Calculated properties

formula & space group & case & method & theoretical smallest direct gap [eV] & experiment \\
\hline
LiAlSn$_2$O$_6$ & R3, #146 & - & HSE06@PBE & 4.395 & - \\
CsAu$_3$O$_2$ & P-3m1, #164 & - & GW (G0W0 from PBE) & 3.366 & - \\
delafossite CuAlO$_2$ & R-3m, #166 & +2.4% equibiaxial strain in (0001), other strain components zero & LDA & 2.719 & - \\
Mg$_3$ZnO$_4$ & Pm-3m, #221 & shear strain of +2.25% between the [001] and [110] directions & GW (G0W0 from PBEsol) & 5.442 & - \\
24R-SiC & - & under biaxial strain of +0.8% in the (10-10) plane & PBE & 2.809 & unstrained SiC (cubic, F-43m): smallest direct gap 6.0 eV (300 K) \\
Pt$_3$SSe$_5$ & - & 2D sheet & LAK & 1.910 & - \\
TiRuO$_3$ & R3c, #161 & at 2.5 GPa & PW91 & 0.443 & - \\
Sc3Ga2N5 & C2/m & -0.75% biaxial strain in the (100) plane & PBEsol & 1.288 & - \\
Pb$_4$S$_2$SeTe & P2/m, #10 & under biaxial strain of -1% in the (001) plane & optB88-vdW & 0.394 & - \\
ilmenite CdTiO3 & R-3 & - & r2SCAN & 3.612 & CdTiO3 (R-3): band gap 3.98 eV (film, 125.07 nm, UV-Vis transmission) \\
CuAlCl4 & P2/m & +2.4% uniaxial strain along [100], other dimensions held & LDA & 1.764 & unstrained CuAlCl4 (P-42c): optical gap 4.3 eV (powder, diffuse reflectance edge) \\
Ge$_3$Si$_3$N$_8$ & R-3m, #166 & - & PBEsol & 2.717 & - \\